Computed values

compound	space group	system	method	remark	result	experiment
In4GaP3As2	R3m	-	PBE+D3	doubtful	shear modulus (Hill average) 28.34 GPa; Young's modulus (Hill average) 73.24 GPa; elastic constant C11 99.44 GPa; elastic constant C12 41.64 GPa; elastic constant C13 32.59 GPa; elastic constant C33 115.8 GPa	-
Rb7CrP4 (rubidium chromium phosphide)	Pmn21	-	PBE	-	net magnetic moment 0.08 μB/atom	-
In4P2AsSb	R3m	-	PET-OMat-S (machine-learned potential)	without LO-TO splitting	highest zone-center phonon frequency 296 cm-1	-
CoNiPI	P3m1	-	r²SCAN	-	mean Fermi velocity 3.155 10⁵ m/s	-
alpha-Co	-	-	LDA	-	lowest optical phonon at the zone centre (negative if imaginary) 175.4 cm⁻¹	-
GaAs	-	sheet	PBE	doubtful	work function 5.21 eV	-
LaNbO4	P-4m2	-	HSEsol	-	theoretical band gap 2.66 eV	LaNbO4 (C2/c): optical gap 4.35 eV (from a fit that allows for excitons, at an unstated temperature, by diffuse reflectance, on a powder)
CdHg2ZnTe4 (cadmium mercury zinc telluride)	Pmm2	-	MACE-MPA-0+D3(BJ) (machine-learned potential)	-	formation energy -0.23 eV/atom	-
CdAl2Se2Te2	C2	-	SevenNet-0 (machine-learned potential)	-	shear modulus (Hill average) 13.47 GPa; Young's modulus (Hill average) 34.69 GPa	-
KVOTe	Pmm2	-	PBEsol	-	formation energy -1.11 eV/atom	-
SnSeTe	P3m1	on the lattice of PtSeTe	PBE	-	density of states within about 0.2 eV of the Fermi level 0.373 states/eV per atom; mean Fermi velocity 9.719 10⁵ m/s	-
BaPbTi2O6	Pmm2	on the lattice of BaPbZr2O6	MS2	doubtful	mean electron effective mass 0.95 m_e	-